Computed values

With r²SCAN, we obtain for cubic cesium silver iron fluoride Cs2AgFeF6 [Fm-3m] a computed minimum direct band gap of 1.76 eV.
With r²SCAN+rVV10, we obtain for GeOF2 [Cmc21] a B0 of 62 GPa.
With r²SCAN, we obtain for Cu3TeS3Cl [R3m] a computed electronic band gap of 1.03 eV.
Calculations on tetragonal sodium platinum hydride Na2PtH6 [I4/mmm] with r²SCAN yield a computed electronic band gap of 4.08 eV.
With GGA-PBE, we obtain for trigonal GaSrSiH [P3m1] a magnetic moment of 0.00 μB/atom.
With r²SCAN, we obtain for hexagonal intermetallic Ti6Ga2Al [P63/mmc] a ρ_calc of 5.15 g/cm³, a formation energy with respect to competing phases of 4 meV/atom, an E_coh of 4.58 eV atom⁻¹ and a density of states at the Fermi energy of 0.59 per eV per atom.
With r²SCAN+U, we obtain for tetragonal strontium iron osmium oxide Sr2FeOsO6 [I4/m] a ρ_calc of 7.05 g/cm³ and a formation energy with respect to competing phases of -72 meV/atom.
With r²SCAN+D4, we obtain for orthorhombic TCCA [Cmcm] a formation enthalpy of -0.30 eV atom⁻¹.
Calculations on hexagonal barium molybdenum telluride BaMo3Te3 [P63/m] with HSE yield a computed electronic band gap of 0.00 eV.
Calculations on tetragonal Mn4KNCl6 [P-421m] with r²SCAN+U yield a magnetic moment of 0.00 μB/atom.
Calculations on C15 Ni2Ca with GGA-PBEsol yield a computed electronic band gap of 0.00 eV. In experiments on Ni2Ca (Fd-3m), the band gap is 0 eV (a metal, no gap).
Calculations on Gd5Ru2O12 [C2/m] with r²SCAN yield a degree of spin polarisation of a current flowing in the best direction of 0.0 %, a max. AM spin splitting of 0.00 eV and an avg. altermagnetic splitting ΔE_avg of 0.000 eV.
Calculations on cubic intermetallic WBe2 [Fd-3m] with r²SCAN yield a formation enthalpy of -0.32 eV atom⁻¹.
With r²SCAN, we obtain for cubic calcium cobalt carbide CaCo3C [Pm-3m] a largest site-resolved magnetic moment of 1.30 μB, a saturation magnetization of 0.00 T, a Fermi-level spin polarization magnitude of 0.0 % and a magnetic energy difference ΔE = E_other − EFM (lowest-energy other order) of -29 meV per magnetic atom.
Calculations on triclinic Sb2OCl8 [P-1] with r²SCAN+D4 yield a volume per atom of 27.7 A^3/atom.
With G0W0@r²SCAN, we obtain for coesite (silicon dioxide) [C2/c] a lowest direct QP gap from one-shot GW starting from r2SCAN of 9.75 eV and a smallest vertical gap minus band gap by single-shot GW on r2SCAN orbitals of 0.21 eV. Measurements on SiO2 (P42/mnm) find an optical gap of 8.75 eV (single crystal, 290 K, optical absorption threshold).